r²SCAN+rVV10 run on AgBiP2S6 (R3) finished: calculated band gap E_g = 2.21 eV; vs measured: AgBiP2S6 (P-1): band gap 1.7 eV (powder, 295 K, diffuse reflectance)
DFT-r2SCAN run on FeMoO4 (I41md) finished: volumetric mass density = 5.53 g/cm^3, energy above the convex hull of competing phases = 58 meV/atom, cohesion energy = 5.49 eV atom⁻¹, DOS(E_F) = 0.31 per eV per atom; vs measured: FeMoO4 (β (MnMoO4 type, monoclinic), C2/m): density 4.368 g/cm³ (X-ray density)
DFT-r2SCAN run on BaCuSF (Cmcm) finished: volume = 22.6 Å³/atom
DFT-PBE run on KUCu2P2 (P-3m1) finished: volume = 20.5 Å³/atom
r²SCAN linear response run on KFe4AsTe3 (Amm2) finished: width of the magnon spectrum calculated by linear response = 383 meV, Weiss constant θ from linear-response J_ij = -284 K, spin-wave speed c from linear-response exchange parameters = 59.7 km s⁻¹
r²SCAN+U run on ScCrV2O6 (R3) finished: energy of the lowest non-ferromagnetic order relative to the ferromagnetic state = -9 meV per magnetic atom
DFT-r2SCAN run on BaPd2Pb2 (I4/mmm) finished: formation energy per atom = -0.57 eV atom⁻¹
HSEsol run on TlLuSe2 (R-3m) finished: magnetic moment = 0.00 Bohr magnetons per atom